{"compound": "Hf3S3Se2Te", "space_group": "P3m1", "system": "tellurium-site phosphorus, 1 in 4", "method": "r²SCAN+D3(BJ)", "energy of substitution [eV]": 0.94}
{"compound": "TiBi2", "space_group": "Fddd", "system": "(100) surface, 8.6 Å film", "method": "r2SCAN meta-GGA", "surface energy per unit area [J/m²]": 0.70}
{"compound": "Ag2CuInS4", "space_group": "I-4", "method": "DFT (PBEsol)", "near-Fermi-level density of states (DOS, window half-width ≈ 0.2 eV) [states/eV per atom]": 0.687, "shear modulus (VRH average) [GPa]": 12.18, "E_Hill [GPa]": 34.63, "second-order elastic constant C11 [GPa]": 82.40, "second-order elastic constant C12 [GPa]": 72.81, "second-order elastic constant C13 [GPa]": 68.36}
{"compound": "Zn4Ge4TeSe3", "space_group": "P3m1", "method": "vdW-DF3-opt2", "average volume per atom [Å³ per atom]": 20.5}
{"compound": "MnPd4Cu3", "space_group": "P4/mmm", "system": "Ag substituting for Cu (site 2 of 3), 1 in 12", "method": "DFT (PBEsol)", "remark": "not the ground state", "energy of substitution [eV]": 0.40}
{"compound": "AuPd3Sn (001) surface", "space_group": "C2/c", "system": "6.9 Å film", "method": "HSE06 hybrid DFT", "computed electronic band gap [eV]": 0.00}
{"compound": "ordered Cd0.8Zn0.2O (11-20) surface", "space_group": "R3m", "system": "3.5 Å film", "method": "HISS", "computed electronic band gap [eV]": 2.98, "experimental value": "Cd0.8Zn0.2O (alloy, Fm-3m): optical gap = 2.52 eV (film, Optical gap)"}
{"compound": "Al4Au3Ca2In", "space_group": "P-4m2", "method": "DFT (PBEsol)", "near-Fermi-level density of states (DOS, window half-width ≈ 0.4 eV) [states/eV per atom]": 0.402}
{"compound": "Cu3SbSe4", "space_group": "I-42m", "system": "Ag substituting for Cu (site 1 of 2), 1 in 12", "method": "r²SCAN+SOC", "near-Fermi-level density of states (DOS, window half-width ≈ 0.4 eV) [states/eV per atom]": 0.330}
{"compound": "CoLaNiP2 (100) surface", "space_group": "I-4m2", "system": "3.8 Å film", "method": "r²SCAN+rVV10", "computed electronic band gap [eV]": 0.00}
{"compound": "HfZrPtS6", "space_group": "P3m1", "system": "N substituting for S (site 5 of 6), 1 in 24", "method": "r²SCAN+rVV10", "total spin moment per cell [μ_B]": 1, "maximum site-projected spin moment [μ_B]": 0.749}
{"compound": "CdO3V", "space_group": "P-1", "method": "r²SCAN+D3(BJ)", "remark": "doubtful", "shear modulus (VRH average) [GPa]": 13.46, "E_Hill [GPa]": 37.31, "maximum phonon frequency at Γ (simulation cell) [1/cm]": 964.4, "isotropic Poisson ratio (VRH)": 0.387, "longitudinal sound velocity v_l (polycrystalline) [km s⁻¹]": 3.744, "transverse wave speed c_T in a polycrystalline solid [km s⁻¹]": 1.611}
{"compound": "AuC4Nb8Sn3", "space_group": "Imm2", "method": "HSE06 hybrid DFT", "E_form [eV atom⁻¹]": -0.56}
{"compound": "BaPdSr2", "space_group": "Cmcm", "system": "strontium-site calcium, 1 in 12", "method": "HSE06 hybrid DFT", "near-Fermi-level density of states (DOS, window half-width ≈ 0.4 eV) [states/eV per atom]": 0.640}
{"compound": "Cu3In (100) surface", "space_group": "I4/mmm", "system": "7.6 Å film", "method": "r2SCAN meta-GGA", "mean nearest-neighbour distance [angstrom]": 2.577, "z_max − z_min of the slab's atomic positions [angstrom]": 6.263, "shortest interatomic distance d_min [angstrom]": 2.504}
{"compound": "Co6FeNi2", "space_group": "Immm", "method": "EAM (force field)", "average volume per atom [Å³ per atom]": 11.1}